DFT results

NiAs-type SnCu (P63/mmc), biaxial ε∥ = +2.4%, (0001) plane
functional: PBE+D3(BJ)+SOC
cell volume per atom: 19.1 Å^3/atom
observed: unstrained SnCu (P63/mmc): volume = 19.33 Å³/atom (diffraction)

LiF (Fm-3m), +0.5% biaxial strain in the (111) plane
functional: DFT (PBE)
cell volume per atom: 8.6 Å^3/atom
observed: unstrained LiF (Fm-3m): volume = 8.17 Å³/atom (diffraction)

beta-LiAl, uniaxial strain ε = +1% along [110]
functional: DFT (PBEsol)
cell volume per atom: 15.9 Å^3/atom

TaTiAl6 (Cmmm)
functional: DFT (PBEsol)
cell volume per atom: 15.6 Å^3/atom

Ti3HfCN3 (P4mm)
functional: SevenNet-l3i5 (machine-learned potential)
cell volume per atom: 10.4 Å^3/atom

InGaAlP3 (P3m1)
functional: PET-OMat-S (machine-learned potential)
cell volume per atom: 22.6 Å^3/atom

rutile SnO2 (P42/mnm)
functional: rigid-ion Morse (force field)
cell volume per atom: 12.0 Å^3/atom
observed: volume = 11.92 Å³/atom (diffraction)

chalcopyrite CuGaTe2 (I-42d)
functional: DFT-LDA
cell volume per atom: 25.8 Å^3/atom